With HSE, we obtain for orthorhombic germanium selenide a calculated band-gap energy of 1.38 eV. Experiment gives GeSe (Pnma) a band gap of 1.0 eV (single crystal, optical absorption). Calculations on Al2NaSe3I in Cm, monoclinic with HSE yield a calculated band-gap energy of 3.08 eV. With HSE, we obtain for PaCsB2O6 in Pmn21, orthorhombic a calculated band-gap energy of 5.25 eV. With r²SCAN, we obtain for ZnPtSi in Pnma, orthorhombic a calculated band-gap energy of 0.00 eV. With r²SCAN, we obtain for YLiSe in R-3m, rhombohedral a calculated band-gap energy of 0.00 eV. Calculations on AgBaTeCl in P4/nmm, tetragonal with HSE yield a calculated band-gap energy of 2.19 eV. Calculations on YNi2Ge2 in I4/mmm with r²SCAN yield a calculated band-gap energy of 0.00 eV. Calculations on NbTaO4Br2 in Cm, monoclinic with HSE06+D3 yield a calculated band-gap energy of 2.78 eV. With r2SCAN+rVV10, we obtain for sodium cuprate(III) in C2/m, monoclinic a calculated band-gap energy of 0.84 eV. Calculations on Al2Co2Ge in P-3m1, trigonal with r²SCAN yield a calculated band-gap energy of 0.00 eV. Calculations on CsHTe·H2O in P1 with HSE yield a calculated band-gap energy of 3.65 eV. With HSE, we obtain for TaLuPbBaO6 in R3, rhombohedral a calculated band-gap energy of 4.90 eV. With HSE, we obtain for potassium tricyanomethanide in P-1, triclinic a calculated band-gap energy of 5.11 eV. With HSE, we obtain for A-type Y2O3 in P-3m1 a calculated band-gap energy of 5.77 eV. When Y2O3 (Ia-3) is measured, the band gap is 5.6 eV (approximate value). Calculations on Al3ScC2O2 in R-3m, rhombohedral with r²SCAN yield a calculated band-gap energy of 0.92 eV. Calculations on potassium sodium niobate in R3, rhombohedral with HSE yield a calculated band-gap energy of 3.78 eV. Calculations on niobium diantimonide in C2/m, monoclinic with r2SCAN+rVV10 yield a calculated band-gap energy of 0.00 eV. Calculations on trigonal yttrium oxysulfide with r2SCAN+rVV10 yield a calculated band-gap energy of 3.39 eV. Measurements on it find a band gap of 4.7 eV. Calculations on Sb2O3 in P21 with HSE yield a calculated band-gap energy of 3.81 eV. When Sb2O3 (Fd-3m) is measured, the optical gap is 4.0 eV (roughly, for indirect transitions, at an unstated temperature, by optical measurements). Calculations on SnBaK2Te4 in I-42m, tetragonal with G0W0 with spin-orbit coupling yield a calculated band-gap energy of 1.98 eV. With r2SCAN+rVV10, we obtain for SrPb2Cl6 in P-62m a calculated band-gap energy of 3.53 eV. With HSE, we obtain for Ba5Ga2Se8 in Cmce a calculated band-gap energy of 2.85 eV. With r²SCAN, we obtain for Al4LiB3 in P-3m1, trigonal a calculated band-gap energy of 0.00 eV. Calculations on thallium niobate in R3m, rhombohedral with HSE yield a calculated band-gap energy of 2.14 eV.